Q: What does r2SCAN give for Mg11As4Se5 (space group R-3m, rhombohedral)?
A: The energy of formation is -1.07 eV per atom.

Q: What does r²SCAN+U, scaled to measurement give for Na3LiMg2Zn2F12 (space group I41/acd, tetragonal)?
A: The energy of Mn²⁺'s emission from r2SCAN+U is 1.86 eV.

As measured, Zn2P2S6 (C2/m) has a band gap of 3.5 eV.
Q: What does HSE06 give for zinc phosphorus trisulfide (Zn2P2S6) (space group C2/m, monoclinic)?
A: The calculated band gap is 3.18 eV.

Task: estimate the r2SCAN result for La3GaC (space group Pnma, orthorhombic).
Answer: bulk modulus 59 GPa

In experiments on Tl2TeO3 (Pban), the volume is 20.17 Å³/atom (298 K, diffraction).
Q: What does r2SCAN give for thallium tellurite (Tl2TeO3) (space group P21/c, monoclinic)?
A: The volume is 20.7 Å³ per atom.

Task: estimate the HSE06 result for La31IrO48 (space group R-3, rhombohedral).
Answer: calculated band gap 2.93 eV

Task: estimate the r²SCAN+U result for PtTi5O12 (space group P2/c).
Answer: density 5.58 g/cm³ and energy above competing phases 21 meV/atom

Task: estimate the r2SCAN result for Sm4LuAg8In3 (space group Pm-3m, cubic).
Answer: energy of formation -0.35 eV per atom

Experiment gives ZnSe (F-43m) a shear modulus of 29.1 GPa and a Young's modulus of 75.4 GPa (polycrystal, ultrasonic pulse-echo overlap).
Q: What does r²SCAN+rVV10 give for zinc selenide (ZnSe) (space group P3, trigonal)?
A: The shear modulus is 26 GPa and the Young's modulus is 68 GPa.

Task: estimate the r2SCAN result for BaSr2Nb6F20 (space group Cc, monoclinic).
Answer: electronic permittivity by r2SCAN 2.75

Q: What does r²SCAN+rVV10 give for TlCaSn2N2 (space group P-3m1, trigonal)?
A: The volume is 18.9 Å³ per atom.

Task: estimate the HSEsol result for Cs2PtGeO4 (space group P42/n, tetragonal).
Answer: volume 22.5 Å³ per atom